Computed values

Within MACE-MPA-0 (machine-learned potential), Ga$_{3}$Al$_{2}$P$_{3}$As$_{2}$ (space group Imm2) (remark: without LO-TO splitting) is found to have a highest-frequency Γ mode without LO–TO splitting of 419 cm⁻¹.

Within TM, the bismuth lead tin oxide Bi$_{2}$PbSnO$_{6}$ (space group R$\bar{3}$) (remark: doubtful) is found to have a harmonic mean of the directional hole effective masses of 1.173 m_0.

TiMoGe$_{2}$Si$_{2}$ (space group F222) was studied in DFT-PBEsol, where its atomic volume equals 14 Å3/atom.

Within DFT-r2SCAN, TiZrSeTe$_{3}$ (space group P3m1) is found to have a calculated E$_{gap}$ of 0.0 eV.

Be2HgZnTe4 (space group Cm) was studied in SevenNet-l3i5 (machine-learned potential), where its E$_{f}$ equals -0.3 eV per atom.

the sodium silver antimonide Na$_{3}$Ag$_{3}$Sb$_{2}$ (space group R$\bar{3}$m) was studied in PBEsol+D3(BJ) (remark: doubtful: it includes the strain energy of another functional's geometry), where its E$_{f}$ equals -0.2 eV per atom.

1T-hafnium disulfide (space group P$\bar{3}$m1) was studied in HSE06+D3(BJ), where its calculated E$_{gap}$ equals 1.8 eV. As measured, it has a band gap of 1.7 eV.

tantalum disulfide (space group R$\bar{3}$m) (-1.6% biaxial strain in the (0001) plane) was studied in rVV10, where its density of states within about 0.2 eV of the Fermi energy equals 0.496 states/eV per atom, its mean Fermi velocity ⟨v$_{F}$⟩ equals 5.241 10⁵ m/s, its strain energy equals 6.028 meV per atom and its mean in-plane normal stress in the tension-positive convention equals -3.076 GPa.

Within TM, In$_{2}$Al$_{2}$AsSb$_{3}$ (space group P$\bar{4}$m2) is found to have an atomic volume of 30 Å3/atom.

Within DFT-HSE06, LaNiBi (space group P63/mmc) is found to have an E$_{f}$ of -0.8 eV per atom.

Sc$_{6}$Sb$_{2}$PS$_{3}$ (space group C2/m) was studied in DFT-r2SCAN, where its average distance d$_{avg}$ from Sb to the 6 nearest atoms equals 2.850 Å.

WTlOBr4 (space group C2/m) was studied in rVV10, where its atomic volume equals 27 Å3/atom.